## SrBi2O6 [P-31m]
HSE06 hybrid DFT results
theoretical E_g (direct): 2.95 eV
theoretical fundamental gap including spin–orbit effects: 2.84 eV
measured: optical gap = 2.0 eV (diffuse reflectance)

## Ba11Bi4Te5 [Cc]
r2SCAN+rVV10 results
shear modulus: 17 GPa
Young's modulus: 43 GPa

## RbNaCaLu4O8 [P21/m]
r2SCAN meta-GGA results
atomic volume: 15.8 A^3/atom

## CuNi4O5 [Pnnm], (001) facet
r2SCAN+U results
E_vac − E_VBM: 4.75 eV

## Ga2SbS2 [P3]
HSE06 hybrid DFT results
theoretical electronic band gap: 1.50 eV

## Bi2Hf24Zr11Ge11O96 [P1]
r2SCAN meta-GGA results
E_form: -3.21 eV/atom

## Y2Zr7O2N8 [R-3m]
r2SCAN meta-GGA results
magnetic moment per atom: 0.00 μB per atom

## Ca2AlAsO6 [P21/c]
r2SCAN meta-GGA results
magnetic moment per atom: 0.00 μB per atom

## TiB2O5 [Pbcn]
the study of doping limits (r2SCAN, against HSE06's band edges) results
p-type pinning level E_pin − E_VBM: 1.53 eV
n-type doping limit (E_CBM − E_F): -0.61 eV

## CaHfN2 [R-3m]
r2SCAN meta-GGA results
shear modulus: 141 GPa
Young's modulus: 337 GPa

## RbAuSn15Te15 [P1]
r2SCAN meta-GGA results
E_form: -0.28 eV/atom

## W3TeS5 [Pnma]
r2SCAN meta-GGA results
magnetic moment per atom: 0.00 μB per atom

## Ba2MgH2O2 [I4/mmm]
HSE06 hybrid DFT results
theoretical electronic band gap: 4.08 eV

## potassium metaaluminate [I-42d]
r2SCAN meta-GGA results
atomic volume: 14.3 A^3/atom
measured: KAlO2 (Pbca): volume = 14.35 Å³/atom (diffraction)

## KCr2O4 [P21/m]
r2SCAN+U results
remark: the magnetic order is undecided
maximum on-site magnetic moment: 2.15 μB
saturation magnetic polarisation J_s: 0.63 T
unsigned degree of spin polarisation at E_F: 100 %
FM stabilisation energy against the most favourable competing order: 0.0 meV per magnetic atom

## Ba4Sb2Te [I-42d], (001) facet
r2SCAN+rVV10 results
remark: may be polar
surface energy γ: 0.67 J m⁻²

## BaPaN2 [P4/nmm]
r2SCAN+rVV10 results
remark: the magnetic order is undecided
maximum on-site magnetic moment: 0.36 μB
saturation magnetic polarisation J_s: 0.12 T
unsigned degree of spin polarisation at E_F: 65 %
FM stabilisation energy against the most favourable competing order: 2 meV per magnetic atom

## NaMgP [P4/nmm]
HSE06 hybrid DFT results
theoretical E_g (direct): 2.42 eV
D_calc: 2.04 g/cm3
E_hull (compound itself excluded from the hull): -100 meV/atom

## strontium thioaluminate [I422]
r2SCAN meta-GGA results
E_form: -1.68 eV/atom

## Ba3Sc2O5F2 [I4/mmm]
HSE06 hybrid DFT results
theoretical E_g (direct): 4.23 eV
theoretical fundamental gap including spin–orbit effects: 4.23 eV
D_calc: 5.19 g/cm3
E_hull (compound itself excluded from the hull): 65 meV/atom

## Ba4Sr3O2(O2)5 [I4/mmm]
HSE06 hybrid DFT results
magnetic moment per atom: 0.00 μB per atom

## Lu2SeS2 [C2/c]
r2SCAN+rVV10 results
E_form: -2.23 eV/atom

## half-Heusler hafnium nickel stannide [F-43m]
r2SCAN meta-GGA results
atomic volume: 18.7 A^3/atom
measured: volume = 18.77 Å³/atom (diffraction)

## CsSc3Te5 [Pnma]
r2SCAN+rVV10 results
magnetic moment per atom: 0.00 μB per atom

## CsHf2OTe2 [P4/mmm]
r2SCAN+rVV10 results
shear modulus: 31 GPa
Young's modulus: 77 GPa

## Ag12Ge6OS12 [P1], (131) facet
r2SCAN meta-GGA results
remark: may be polar
surface energy γ: 0.43 J m⁻²

## YPd4Cu6Au2 [Immm]
r2SCAN meta-GGA results
E_form: -0.33 eV/atom

## Th3Sc3Zr4Pt7Au3Pb7Sn3 [R3m], point defect V_Au⁰
r2SCAN+rVV10 results
change in total cell magnetization due to one vacancy: 0.00 μB

## D8m pentamolybdenum trisilicide, (111) facet
r2SCAN meta-GGA results
surface energy γ: 2.60 J m⁻²

## HgZn3Ga4As4Te4 [Pm]
r2SCAN+rVV10 results
E_form: -0.40 eV/atom

## Y8RhSe7 [Cmmm], (010) facet
r2SCAN meta-GGA results
remark: on the Y4RhSe3 side of (010), next to Rh and Y
dissociative adsorption barrier of gas-phase N2 (r2SCAN): 0.08 eV
N2 dissociation barrier relative to the adsorbed molecule at the r2SCAN level: 0.53 eV
adsorption energy ΔE_ads of N2 dissociated into neighboring fragments, calculated with r2SCAN: -1.32 eV

## TlAg7CuMg16Ga7S32 [P-42m]
r2SCANh results
D_calc: 3.44 g/cm3